PBE+D3(BJ) run on GeSSe [#156] finished: formation enthalpy = -0.26 eV atom⁻¹
TPSS run on Hf4Ti2C3N3 [#6] (remark: doubtful: it includes the strain energy of another functional's geometry) finished: formation enthalpy = -1.47 eV atom⁻¹
PET-OMat-S (machine-learned potential) run on CuIrAl [Pmmm] finished: formation enthalpy = -0.29 eV atom⁻¹
PBE run on CuNiS2 [#187] finished: formation enthalpy = -0.17 eV atom⁻¹
PBE run on Zr2Ni12P7 [#174] finished: formation enthalpy = -0.75 eV atom⁻¹
PBE run on rock-salt TiC [#225] finished: formation enthalpy = -0.93 eV atom⁻¹; vs experiment: formation enthalpy -184 kJ/mol
PBE run on AlB4P5 [#8] finished: formation enthalpy = -0.32 eV atom⁻¹
PET-MAD-S 1.6 (machine-learned potential) run on Zr3AlC2 MAX phase finished: formation enthalpy = -0.89 eV atom⁻¹